r²SCAN+rVV10 run on Sr6Sb2ON (space group Fm-3m, no. 225) finished: mean atomic volume = 26.8 Å^3/atom
r²SCAN+rVV10 run on Nb2WSe2S4 (space group Cm, no. 8) finished: mean atomic volume = 19.9 Å^3/atom
r²SCAN+rVV10 run on Cu2AuGaTe4 (space group I-42m) finished: mean atomic volume = 26.8 Å^3/atom
r2SCAN run on TiRuOsGe (space group F-43m, no. 216) finished: mean atomic volume = 13.9 Å^3/atom
r²SCAN+rVV10 run on Sr4SbNTe (space group Cmcm, no. 63) finished: mean atomic volume = 30.9 Å^3/atom
r2SCAN run on MnZn3Ga (space group C2/c, no. 15) finished: mean atomic volume = 14.5 Å^3/atom
r2SCAN run on La8Co2Ru (space group C2/m, no. 12) finished: mean atomic volume = 31.4 Å^3/atom
r2SCAN run on PrAu2In4 (space group Pnma, no. 62) finished: mean atomic volume = 23.2 Å^3/atom; vs measured: volume 22.42 Å³/atom (293 K, diffraction)
r2SCAN run on Ta7Fe3B8 (space group P6/mmm, no. 191) finished: mean atomic volume = 10.9 Å^3/atom; vs measured: volume 10.86 Å³/atom (295 K, diffraction)
r2SCAN run on LiIO3 (space group Pna21, no. 33) finished: mean atomic volume = 14.2 Å^3/atom; vs measured: volume 14.56 Å³/atom (diffraction)
r2SCAN run on Zr2InSb3 (space group P-4m2, no. 115) finished: mean atomic volume = 24.0 Å^3/atom
r²SCAN+U run on ZnCoGe2O6 (space group P-1) finished: mean atomic volume = 11.2 Å^3/atom
r²SCAN+U run on VOF2 (space group P1) finished: mean atomic volume = 12.5 Å^3/atom
r2SCAN run on Mo3PtGaN (space group P213, no. 198) finished: mean atomic volume = 13.3 Å^3/atom
r2SCAN run on Ba4Cu3Zn (space group Pmm2, no. 25) finished: mean atomic volume = 35.6 Å^3/atom
r2SCAN run on NbCo2Pt (space group P4/mmm, no. 123) finished: mean atomic volume = 13.2 Å^3/atom